r²SCAN+rVV10 run on trigonal ordered W0.25Mo0.75S1.75Se0.25 (P3m1), +1% (0001) biaxial strain finished: volume = 18.7 Å³ per atom
PBE run on Rh finished: volume = 14.2 Å³ per atom [experiment: volume 13.75 Å³/atom (diffraction)]
PBEsol run on cubic TiNi2Cu (Fm-3m) finished: volume = 11.8 Å³ per atom
PBE+U run on cubic BaTiO3 finished: volume = 13.1 Å³ per atom [experiment: volume 13.14 Å³/atom (298 K, diffraction)]
LDA run on trirutile NiTa2O6, alternating spin-up and spin-down (001) planes finished: volume = 10.9 Å³ per atom [experiment: NiTa2O6 (P42/mnm): volume 11.33 Å³/atom (diffraction)]
PET-MAD-S 1.6 (machine-learned potential) run on orthorhombic ordered CsCl0.25Br0.75 (Cmmm), -0.5% (001) biaxial strain finished: volume = 38.8 Å³ per atom
MACE-MPA-0 (machine-learned potential) run on orthorhombic Be3CoO4 (Amm2) (remark: not the ground state) finished: volume = 8.5 Å³ per atom
PET-MAD-S 1.6+D3(BJ) (machine-learned potential) run on monoclinic ordered Ga0.8Al0.2As (Cm), +1% uniaxial strain parallel to [010] finished: volume = 22.6 Å³ per atom
SevenNet-l3i5 (machine-learned potential) run on Al finished: volume = 16.5 Å³ per atom [experiment: volume 16.41 Å³/atom (diffraction)]
LDA run on zinc-blende GeC (F-43m) finished: volume = 11.4 Å³ per atom
MACE-MPA-0 (machine-learned potential) run on K2SbNbO6 (P4/mmm) finished: volume = 13.2 Å³ per atom
SevenNet-l3i5 (machine-learned potential) run on cubic ZrNi3 (Pm-3m) finished: volume = 13.2 Å³ per atom [experiment: ZrNi3 (P63/mmc): volume 13.13 Å³/atom (diffraction)]
r2SCAN run on B2 CoAl finished: volume = 11.2 Å³ per atom
PET-OMat-S (machine-learned potential) run on monoclinic ZrNiGe2Si2 (C2) finished: volume = 16.0 Å³ per atom
PBE run on tetragonal Y2CrSn8 (P4/mmm) finished: volume = 25.4 Å³ per atom
PBE run on rhombohedral ordered KCl0.5Br0.5 (R-3m), +2.25% (0001) biaxial strain finished: volume = 35.9 Å³ per atom